Computed values

Rb4(TeO3)Te (P3m1) was studied in r²SCAN, where its formation energy from the elements equals -1.49 eV/atom.

Within r²SCAN, ScTiMo2C4 (R-3m) is found to have a net magnetization of 0.00 μB/atom.

Within r²SCAN+rVV10, Br₂HK (Pnma) is found to have a formation energy from the elements of -1.12 eV/atom.

Within r²SCAN+rVV10, In₃NbS₂ (indium niobium sulfide) (P-6m2) is found to have a calculated density of 6.23 g/cc, an energy relative to competing phases of 12 meV/atom, an atomization energy per atom of 4.17 eV/atom and a total DOS at the Fermi energy of 0.32 per eV per atom.

Within r²SCAN+rVV10, AuKPo (I-4m2) is found to have a calculated density of 7.51 g/cc, an energy relative to competing phases of 140 meV/atom, an atomization energy per atom of 2.84 eV/atom and a total DOS at the Fermi energy of 0.11 per eV per atom.

Ca₂MgCd intermetallic (Fm-3m) was studied in PBE, where its calculated energy gap equals 0.00 eV.

In experiments on LuAu (Pm-3m), the volume is 21.35 Å³/atom (diffraction). Within PBEsol, B2 LuAu (Pm-3m) (compare: structure) is found to have a V_PBEsol of 21.03 Å^3/atom and a PBEsol formation energy of -0.865 eV/atom.

Measurements on HfSe2 (P-3m1) find a band gap of 1.1 eV. HfSe₂ (hafnium selenide) (R-3m) was studied in HSE06, where its calculated energy gap equals 1.10 eV.